Compound & Space group & System & Theory & Remark & Highest optical phonon frequency at Γ [cm^-1] & lab value \\
\hline
TlGeBrI2 & Cm & - & PBE & without LO-TO splitting & 174 & - \\
hexagonal sodium phosphide & - & - & SevenNet-0 (machine-learned potential) & without LO-TO splitting & 230 & - \\
ordered Sn0.5GeSi1.5N4 & C2/m & +2.4% uniaxial strain along [100] & PBEsol & without LO-TO splitting & 837 & - \\
MoTe2 (molybdenum ditelluride) & Pnnm & - & PET-OMat-S (machine-learned potential) & without LO-TO splitting & 231 & MoTe2 (P63/mmc): highest zone-centre phonon = 290 cm⁻¹ (micro-Raman) \\
ordered CuGa0.5Al0.5O2 & P-3m1 & +2.4% biaxial strain in the (0001) plane & PBEsol & without LO-TO splitting & 764 & - \\
ScCuS2 & P3m1 & - & PBE & without LO-TO splitting & 354 & - \\
TiSnS4 & I-4 & - & LDA & without LO-TO splitting & 431 & - \\
RuNi & P4/mmm & -1.5% uniaxial strain along [100] & PBEsol & without LO-TO splitting & 244 & - \\
Li2SnN2 & P-3m1 & - & r2SCAN+rVV10 & without LO-TO splitting & 596 & - \\
ordered Mg0.5Zn0.5Se & P3m1 & - & LDA & doubtful; without LO-TO splitting & 296 & - \\
zincblende Si0.5Ge0.5 & F-43m & - & GFN1-xTB (tight binding) & without LO-TO splitting & 333 & Si0.5Ge0.5 (diamond-type random alloy, Fd-3m): highest zone-centre phonon = 490 cm⁻¹ (film, 300 K, Raman scattering) \\
ordered In0.5Ga0.5As0.75Sb0.25 & P3m1 & - & GFN1-xTB (tight binding) & without LO-TO splitting & 249 & - \\